Simulation summary

Crystal; Symmetry; Case; Functional; Remark; Result; observed
coesite (SiO2); C2/c; -; DFT-r2SCAN; without LO-TO splitting; highest zone-center phonon 1226 cm⁻¹; SiO2 (rutile (stishovite), P42/mnm): highest zone-centre phonon 967 cm⁻¹ (Raman scattering)
CoFeO₃(010) surface; Pnma, no. 62; -; r²SCAN+U; may be polar; surface energy 1.57 J/m²; -
CoAlB₄; Cmmm, no. 65; -; DFT-r2SCAN; the magnetic order is undecided; "largest atomic moment 0.35 μB; magnetisation 0.00 T; size of the spin polarisation at Fermi level 0.00 %; lead of parallel spins over the best other order -3 meV per magnetic atom"; -
InSCl; Pbca, no. 61; -; HSE06+D3; relaxed again to a c axis 23% shorter than its try's; "highest vibration at Γ, without the longitudinal shift, in HSE06 351 cm⁻¹; share of the strongest infrared line in the strength of all, in HSE06 21 %; strength of the strongest infrared line in HSE06 176 km/mol per formula unit; strength per volume of all the infrared lines in HSE06 11.75 km/mol per Å³"; -
Co₃Ge₂As; P6̄2m, no. 189; -; DFT-r2SCAN; -; volume 13.7 Å³ per atom; -
Ba₃C(101̄0) surface; P6₃/mcm, no. 193; -; r²SCAN+D3; -; work function 2.34 eV; -
wurtzite beryllium monoxide; P6₃mc, no. 186; -; DFT-PBEsol; -; formation energy -2.81 eV per atom; formation enthalpy -611 kJ/mol (298 K)
NaMgBi; Pbca, no. 61; -; DFT-r2SCAN; -; "density 5.09 g/cm³; energy above competing phases 59 meV/atom; cohesive energy 2.16 eV/atom"; -
Sc₄MgRu₃; Im3̄m, no. 229; -; r²SCAN, with independent particles; -; "film's extinction coefficient k at 365 nm 2.94; film's refractive index n at 365 nm 2.92"; -
Zn₂SnSiSb₄(121) surface; I4̄, no. 82; -; DFT-r2SCAN; -; surface energy 0.58 J/m²; -
Mg₂TiCl₆; Pnnm, no. 58; temperature: 300, grain: 20; r²SCAN+U+rVV10; -; "share of the heat-carrying phonons' scattering that is by four-phonon collisions at 300 K by the Boltzmann equation in r2SCAN+U 10.5 %; free path beyond which half of the heat is carried at 300 K by the Boltzmann equation in r2SCAN+U 12.0 nm"; -
ZnFeGaO₄; Imma, no. 74; -; r²SCAN+U; -; "density 5.73 g/cm³; energy above competing phases 7 meV/atom"; -
ScTiNbB₆; P6mm, no. 183; -; phonons alone in r²SCAN, at 300 K; -; mean free path of electrons at 300 K in r2SCAN 26.8 nm; -
Ca₂Th₄P₅(0001) surface; P3̄m1, no. 164; -; PET-MAD, on structures that it relaxed and DFT didn't; on (0001), next to Ca; energy of H2O's fragments side by side by a learned potential, which relaxed the structures -3.12 eV; -
Zn2SnGeP4; I-4; -; DFT-r2SCAN; -; volume 21.2 Å³ per atom; -
Rb₄Cu₂HgO₄; Pmna, no. 53; -; r²SCAN+U; -; "density 4.85 g/cm³; energy above competing phases 52 meV/atom"; -